Simulation summary

compound & symmetry & case & method & remark & result & measured \\
\hline
tetragonal ordered Cd0.25Zn0.75S & No. 115 & - & HSE12 & - & calculated energy band gap 3.35 eV & Cd0.25Zn0.75S (alloy, P63mc): band gap 3.2 eV (film, optical absorption) \\
monoclinic Sn7S5Se2 & No. 12 & on the lattice of Cd7S5Se2 & DFT-LDA & - & electronic density of states near the Fermi level (within about 0.4 eV) 0.114 states/eV per atom & - \\
hexagonal mercury oxide & - & +2% uniaxial strain along [11-20] & r2SCAN+D4 & - & calculated minimum direct energy gap 1.874 eV & - \\
HfSn3S7Se & R3m & - & DFT (PBEsol) & - & calculated energy band gap 0.49 eV & - \\
tetragonal Sn2LiLu & No. 129 & - & DFT (r2SCAN) & - & heat of formation -0.44 eV atom⁻¹ & - \\
orthorhombic NiCu3Se2S2 & No. 35 & - & PBEsol+DMFT & - & calculated energy band gap 0.00 eV & - \\
Ti2CrN3 & I4/mmm & -2.25% biaxial strain in the (001) plane & LAK & - & electronic density of states near the Fermi level (within about 0.2 eV) 0.429 states/eV per atom; spin polarisation of the electronic states near the Fermi level -0.25 %; maximum site-projected spin moment 2.543 Bohr magnetons; energy relative to the unstrained structure 19.11 meV/atom; ⟨σ_∥⟩ (tension positive) -15.92 GPa & - \\
Mg3Pd4Hg2 & P-3m1 & - & hybrid DFT (HSE06) & - & calculated energy band gap 0.00 eV & - \\
monoclinic ordered Si0.5Ge2.5N4 & No. 6 & +3.6% shear strain between [001] and [010] & DFT-LDA & doubtful & m_h* (harmonic average over directions) 6.604 m_0 & - \\
tetragonal Sn2CdCu3O6 & No. 99 & - & vdW-DF-cx & doubtful: a missing or small moment may come from starting with too little spin, or none & electronic density of states near the Fermi level (within about 0.4 eV) 0.266 states/eV per atom & - \\
IrPtCuAl3 & Pmm2 & - & DFT (PBEsol) & - & mean atomic volume 16.2 Å³/atom & - \\
B2 MoTa & - & on the lattice of MoW & DFT (r2SCAN) & - & electronic density of states near the Fermi level (within about 0.2 eV) 0.535 states/eV per atom; avg. Fermi velocity v_F 8.701 10⁵ m/s & - \\
YbPt2 & Fd-3m & - & TPSS & doubtful: it includes the strain energy of another functional's geometry & heat of formation -1.08 eV atom⁻¹ & - \\
triclinic Zr4C2NO & No. 2 & - & DFT (r2SCAN) & - & heat of formation -1.78 eV atom⁻¹ & - \\
tetragonal Ba9Ge4O & No. 87 & +1.5% uniaxial strain along [001] & hybrid DFT (HSE06) & - & unit cell dimension a 13.45 Å; c-axis length 5.666 Å; calculated density 5.000 g/cm³; mean NN distance 3.064 Å; distance from oxygen to the closest atom in its first coordination shell 2.708 Å; longest O–X distance (X = first-shell neighbor) 2.833 Å & - \\
Al (aluminium) & - & - & r2SCAN+rVV10 & - & mean atomic volume 15.8 Å³/atom & volume 16.41 Å³/atom (diffraction) \\